When ordered Hf0.75Zr0.25O2 (P-1) is calculated with DFT (r2SCAN) (remark: without LO-TO splitting), the ω_max(Γ) is 784 cm-1.
When TiTaO3N (P2_1/c) is calculated with r2SCANh (remark: without LO-TO splitting), the ω_max(Γ) is 839 cm-1.
We ran DFT (r2SCAN) on WO3 (P2/c) (remark: without LO-TO splitting) and found that its ω_max(Γ) is 1075 cm-1.
We ran hybrid DFT (HSE06) on Pb2TiPoO6 (R3m) (remark: without LO-TO splitting) and found that its ω_max(Γ) is 769 cm-1.
When Cs2Tl8Al10HfGe9O40 (P-4) is calculated with hybrid DFT (HSE06) (remark: without LO-TO splitting), the ω_max(Γ) is 976 cm-1.
We ran r2SCAN+U on α-Cr2O3 (remark: without LO-TO splitting) and found that its ω_max(Γ) is 678 cm-1.
We ran DFT (r2SCAN) on NbOF3 (Cc) (remark: without LO-TO splitting) and found that its ω_max(Γ) is 889 cm-1.
We ran DFT (r2SCAN) on Na3PO4 (I-42m) (remark: without LO-TO splitting) and found that its ω_max(Γ) is 1002 cm-1.
When Na2TiF6 (R3) is calculated with DFT (r2SCAN) (remark: without LO-TO splitting), the ω_max(Γ) is 612 cm-1.
We ran r2SCAN+rVV10 on LiBF4 (Cmcm) (remark: without LO-TO splitting) and found that its ω_max(Γ) is 1176 cm-1.
When LuNbO4 (I4_1/amd) is calculated with hybrid DFT (HSE06) (remark: without LO-TO splitting), the ω_max(Γ) is 933 cm-1.
When RbSc2TaO6 (R-3) is calculated with PBE0 (remark: without LO-TO splitting), the ω_max(Γ) is 723 cm-1.
When LiGaB2O5 (Ima2) is calculated with DFT (r2SCAN) (remark: without LO-TO splitting), the ω_max(Γ) is 1363 cm-1.
When TiOTe (P2_13) is calculated with r2SCAN+U (remark: without LO-TO splitting), the ω_max(Γ) is 370 cm-1.
When Ga2Se5 (I4/m) is calculated with r2SCANh (remark: without LO-TO splitting), the ω_max(Γ) is 295 cm-1.
When Lu2W3O12 (R-3c) is calculated with DFT (r2SCAN) (remark: without LO-TO splitting), the ω_max(Γ) is 1022 cm-1.
When SiO2 (Cc) is calculated with DFT (r2SCAN) (remark: without LO-TO splitting), the ω_max(Γ) is 1251 cm-1. In experiments on SiO2 (P42/mnm), the highest zone-centre phonon is 966.2 cm⁻¹ (Raman).
When La2Be2O5 (C2/c) is calculated with DFT (r2SCAN) (remark: without LO-TO splitting), the ω_max(Γ) is 831 cm-1.
We ran DFT (r2SCAN) on BaLaScZrO6 (Pc) (remark: without LO-TO splitting) and found that its ω_max(Γ) is 760 cm-1.
We ran r2SCANh on Ag7HgZrTa7O24 (R3) (remark: without LO-TO splitting) and found that its ω_max(Γ) is 923 cm-1.
We ran r2SCAN+U on MnTiGeO5 (P-1) (remark: without LO-TO splitting) and found that its ω_max(Γ) is 839 cm-1.
When Ge4Si5O18 (C2) is calculated with DFT (r2SCAN) (remark: without LO-TO splitting), the ω_max(Γ) is 1182 cm-1.
When LiSrPO4 (P31c) is calculated with DFT (r2SCAN) (remark: without LO-TO splitting), the ω_max(Γ) is 1144 cm-1.
We ran DFT (r2SCAN) on WMn2P12 (C2/c) (remark: without LO-TO splitting) and found that its ω_max(Γ) is 532 cm-1.
When HfOBr2 (Immm) is calculated with DFT (r2SCAN) (remark: without LO-TO splitting), the ω_max(Γ) is 457 cm-1.
We ran r2SCANh on monoclinic SrNb2O6 (remark: without LO-TO splitting) and found that its ω_max(Γ) is 908 cm-1.
We ran r2SCANh on Be2Ti3O8 (C2/m) (remark: without LO-TO splitting) and found that its ω_max(Γ) is 750 cm-1.
We ran hybrid DFT (HSE06) on BaC2O5 (C2/c) (remark: without LO-TO splitting) and found that its ω_max(Γ) is 1727 cm-1.
When Sc2Si4O11 (C2) is calculated with DFT (r2SCAN) (remark: without LO-TO splitting), the ω_max(Γ) is 1171 cm-1.
When BiTaO4 (C2/c) is calculated with r2SCANh (remark: without LO-TO splitting), the ω_max(Γ) is 777 cm-1.
We ran r2SCAN+U on TaV2O6 (P1) (remark: without LO-TO splitting) and found that its ω_max(Γ) is 828 cm-1.
We ran DFT (r2SCAN) on Ca2Nb2O7 (Cc) (remark: without LO-TO splitting) and found that its ω_max(Γ) is 885 cm-1.